First-principles data

Formula	Space group	Method	Remark	Result	observed
iron(III) oxychloride	Pmmn, no. 59	r2SCAN+U+rVV10	-	calculated direct band gap 2.16 eV	-
Sr4Hf3O10	Cmce, no. 64	r2SCAN meta-GGA	-	calculated direct band gap 4.83 eV; calculated band gap with SOC 4.73 eV	-
Ba2Mn2OSe2F2	I4/mmm, no. 139	r2SCAN meta-GGA	-	calculated direct band gap 2.09 eV	-
double perovskite CaMnTi2O6	P4_2mc, no. 105	r2SCAN+U	-	calculated direct band gap 1.99 eV	-
MoO(P2O7)	C2/m, no. 12	r2SCAN+rVV10	-	calculated direct band gap 1.71 eV	-
double perovskite Sr2InSbO6	-	r2SCAN meta-GGA	-	calculated direct band gap 2.69 eV; calculated band gap with SOC 2.64 eV	optical gap 4.0 eV (roughly, leaving aside a weak absorption at lower energies, at room temperature, by diffuse reflectance, on a powder), band gap 4.2 eV (powder, diffuse reflectance)
ν-DyBO3	P-1	r2SCAN meta-GGA	4f levels left out	calculated direct band gap 6.16 eV	-
Cd3PCl3	P-3m1, no. 164	r2SCAN+rVV10	-	calculated direct band gap 2.42 eV	-
Sr4As2O	I4/mmm, no. 139	r2SCAN+rVV10	-	calculated direct band gap 1.58 eV	-
PtSe2	R-3m	r2SCAN+rVV10	-	calculated direct band gap 0.91 eV; calculated band gap with SOC 0.44 eV	PtSe2 (1T, P-3m1): band gap 0.62 eV (film, bilayer, scanning tunneling spectroscopy)
Ba4In2Te2Se5	P4/mbm, no. 127	r2SCAN+rVV10	-	calculated direct band gap 2.21 eV; calculated band gap with SOC 2.04 eV	-
double perovskite Nd2MgIrO6	-	r2SCAN meta-GGA	4f levels left out	calculated direct band gap 0.31 eV; calculated band gap with SOC 0.38 eV	-
LaIn3S6	P2_1/m, no. 11	r2SCAN meta-GGA	-	calculated direct band gap 1.54 eV	-
Ba2LuBiO6	R-3, no. 148	r2SCAN meta-GGA	-	calculated direct band gap 2.51 eV; calculated band gap with SOC 2.19 eV	-
Ba4Ir3NbO12	R-3m, no. 166	r2SCAN meta-GGA	-	calculated direct band gap 0.72 eV; calculated band gap with SOC 0.36 eV	-
copper silver sulfide	Pnma, no. 62	r2SCAN meta-GGA	-	calculated direct band gap 0.65 eV	AgCuS (room-temperature orthorhombic (beta), Cmc21): band gap 0.9 eV (optical diffuse reflectance)
BaCu2S2	Pnma	r2SCAN meta-GGA	-	calculated direct band gap 1.34 eV	band gap 2.3 eV (α)
Ba2TaN3	C2/c	r2SCAN meta-GGA	-	calculated direct band gap 2.40 eV; calculated band gap with SOC 2.37 eV	-
Y2Ag2Se3S	Cm, no. 8	r2SCAN meta-GGA	-	calculated direct band gap 1.34 eV	-
scandium(III) fluoride	P6/mmm, no. 191	r2SCAN meta-GGA	-	calculated direct band gap 7.34 eV	-
La2HfO5	Pnma	r2SCAN meta-GGA	-	calculated direct band gap 4.37 eV; calculated band gap with SOC 4.36 eV	-
hexagonal LaCl3	P63/m	r2SCAN+rVV10	-	calculated direct band gap 4.47 eV	optical gap 6.53 eV (10 K, luminescence excitation spectrum)
Cu4SiP8	I4_1/a, no. 88	r2SCAN meta-GGA	-	calculated direct band gap 1.53 eV	-
Ba3CaRhO6	R-3c, no. 167	r2SCAN meta-GGA	-	calculated direct band gap 0.15 eV	-